## C$_2$H$_6$S$_6$ in P2$_1$/c
rVV10 results
formation energy: -0.03 eV per atom

## LaHgGa2Al4 in P4/mmm
HSE06 results
remark: doubtful: it includes the strain energy of another functional's geometry
formation energy: -0.28 eV per atom

## trimanganese silicide (Mn$_3$Si) in Pm$\bar{3}$m
LDA results
calculated band gap: 0.00 eV
lab value: Mn3Si (Fm-3m): band gap 0 eV (a metal, no gap)

## Cs$_2$KIrO$_6$ in Fm$\bar{3}$m
PBEsol results
Poisson's ratio (Hill average): 0.286
longitudinal speed of sound in a polycrystal: 3.489 km/s
transverse speed of sound in a polycrystal: 1.911 km/s
elastic Debye temperature: 242.8 K

## Pb$_2$MgSSe$_2$ in I4mm
r²SCAN results
electron effective mass: 0.26 electron masses

## cadmium aluminate (CdAl$_2$O$_4$) in P2$_1$/m
LDA results
calculated smallest direct gap: 2.511 eV

## bismuth indate (BiInO$_3$) in Pcca
PBEsol results
volume: 15.4 Å³ per atom
lab value: BiInO3 (Pna21): volume 13.99 Å³/atom (diffraction)

## Y$_6$Sc$_2$O in Fm$\bar{3}$m
PBEsol results
bulk modulus: 54 GPa

## PbZn$_3$Se$_3$Te in Pmm2
PET-OMAD-S (machine-learned potential) results
formation energy: -0.47 eV per atom

## RbKNaSb in P6$_3$mc
HSE06 results
transverse speed of sound in a polycrystal: 1.794 km/s
elastic Debye temperature: 173.3 K

## BaBiLiSSe$_2$ in Cmcm
rSCAN results
remark: doubtful: it includes the strain energy of another functional's geometry
formation energy: -1.37 eV per atom

## Zn4Ag4Bi3Sb in I4mm
HSE06 results
remark: doubtful: it relaxed to a cell whose proportions differ from the given one's by over 8%
calculated band gap: 0.00 eV

## CsNa$_2$AsSe$_4$ in I$\bar{4}$2m
PET-MAD-S 1.6+D3(BJ) (machine-learned potential) results
volume: 31.1 Å³ per atom

## W$_2$MoCo$_3$ in Pmm2, P = 1.5 GPa
PBEsol results
density of states within about 0.2 eV of the Fermi level: 1.123 states/eV per atom

## BaRuAs in P4/nmm
HSE06+D3(BJ) results
formation energy: -0.80 eV per atom

## ZrTaCoSi$_2$ in I$\bar{4}$m2
mBEEF results
formation energy: -0.42 eV per atom

## WCo$_2$Al in Fm$\bar{3}$m
HSE06 results
magnetic moment: 0.75 μB per atom

## SrAg$_2$SeTe in P3m1, +3% (10$\bar{1}$0) biaxial strain, out-of-plane dimension fixed
HSE06 results
mean distance to the nearest neighbour: 2.915 Å
shortest distance from Te to its first shell of neighbours: 2.886 Å
longest distance from Te to its first shell of neighbours: 2.898 Å

## Mn$_3$FeV$_2$Al$_2$ in Fmmm
PBEsol results
remark: doubtful
magnetic moment: 0.36 μB per atom

## Be$_2$Mg$_3$Se$_2$Te$_3$ in R3m, biaxially strained by +1% in the (0001) plane
r²SCAN+rVV10 results
electron effective mass: 0.25 electron masses

## B6P3AsSb2 in P3m1
PBEsol results
lowest optical phonon at the zone centre (negative if imaginary): 69.97 cm⁻¹

## ZrTiSnSe$_6$ in P3m1
HSE06 results
remark: doubtful
calculated band gap: 0.69 eV

## Pb$_2$AlTaO$_6$ in P4/mmm, P4/mmm ordering, 67% unlike pairs
HSE06 results
density: 9.820 g/cm³
mean distance to the nearest neighbour: 2.115 Å

## HfTiMn$_3$Ge$_4$ in Fmm2
r²SCAN results
remark: doubtful
density of states within about 0.2 eV of the Fermi level: 0.326 states/eV per atom
spin polarisation near the Fermi level: 19.46 %
largest spin moment on one atom: 2.571 μB